1. BiLa2O7Ta in No. 63: DFT-HSE06 theoretical direct gap Eg^dir 3.79 eV
2. potassium bismuthate in No. 148: DFT-HSE06 theoretical direct gap Eg^dir 2.82 eV, theoretical fundamental gap including spin–orbit effects 2.72 eV [measured: KBiO3 (phase not stated): band gap 2.04 eV]
3. anti-Ruddlesden-Popper OSb2Sr4 in No. 139: DFT-HSE06 theoretical direct gap Eg^dir 1.71 eV, theoretical fundamental gap including spin–orbit effects 1.37 eV
4. LiSbSr in No. 62: DFT-HSE06 theoretical direct gap Eg^dir 1.21 eV, theoretical fundamental gap including spin–orbit effects 1.03 eV
5. Sn2Te5 in No. 12: DFT-HSE06 theoretical direct gap Eg^dir 0.81 eV
6. rutile hafnium(IV) oxide in No. 136: DFT-HSE06 theoretical direct gap Eg^dir 5.63 eV [measured: HfO2 (monoclinic, P21/c): smallest direct gap 5.61 eV (powder, 300 K, diffuse reflectance)]
7. Ba2MnO6Ti in No. 160: DFT-HSE06 theoretical direct gap Eg^dir 3.64 eV
8. I6Li2Pa in No. 163: DFT-HSE06 theoretical direct gap Eg^dir 3.22 eV, theoretical fundamental gap including spin–orbit effects 3.00 eV
9. LiGaZrSn2Ta2O13 in C2221: DFT-HSE06 theoretical direct gap Eg^dir 4.16 eV, theoretical fundamental gap including spin–orbit effects 4.14 eV, calculated density 7.22 g/cc, decomposition energy (negative if stable) 63 meV/atom
10. Nb2SiTe4 in No. 14: DFT-HSE06 theoretical direct gap Eg^dir 0.67 eV, theoretical fundamental gap including spin–orbit effects 0.32 eV [measured: band gap 0.3 eV (monoclinic layered, single crystal, 77 K, ARPES)]
11. ordered Sr0.25Ca0.75Se in No. 186: DFT-HSE06 theoretical direct gap Eg^dir 3.84 eV, theoretical fundamental gap including spin–orbit effects 2.83 eV
12. CrGaO4 in No. 12: DFT-HSE06 theoretical direct gap Eg^dir 3.11 eV
13. Ag2CdGeSe2Te2 in No. 5: DFT-HSE06 theoretical direct gap Eg^dir 0.79 eV, theoretical fundamental gap including spin–orbit effects 0.63 eV
14. BeMgSe2 in No. 122: DFT-HSE06 theoretical direct gap Eg^dir 3.62 eV
15. Ag2Al4BiCuO12 in No. 2: DFT-HSE06 theoretical direct gap Eg^dir 1.89 eV
16. brannerite CeO6Ti2: DFT-HSE06 theoretical direct gap Eg^dir 3.90 eV [measured: band gap 2.7 eV]
17. ordered Ga0.5Al0.5BO3 in No. 148: DFT-HSE06 theoretical direct gap Eg^dir 7.06 eV, theoretical fundamental gap including spin–orbit effects 7.05 eV
18. CaCdSi2P4 in Pc: DFT-HSE06 theoretical direct gap Eg^dir 2.02 eV, calculated density 3.08 g/cc
19. AcAs in No. 225: DFT-HSE06 theoretical direct gap Eg^dir 0.73 eV, theoretical fundamental gap including spin–orbit effects 0.28 eV
20. K3Er2(PO4)3 in C2/c: DFT-HSE06 (remark: 4f levels left out) theoretical direct gap Eg^dir 6.91 eV, theoretical fundamental gap including spin–orbit effects 6.91 eV
21. CaMg(CO3)2 in P-4n2: DFT-HSE06 theoretical direct gap Eg^dir 6.35 eV
22. half-Heusler TiIrSb in F-43m: DFT-HSE06 theoretical direct gap Eg^dir 2.56 eV [measured: smallest direct gap 2.4 eV (powder, diffuse reflectance)]
23. lithium metaantimonate in No. 148: DFT-HSE06 theoretical direct gap Eg^dir 4.74 eV, theoretical fundamental gap including spin–orbit effects 4.58 eV
24. Al2O9Te3 in No. 176: DFT-HSE06 theoretical direct gap Eg^dir 5.33 eV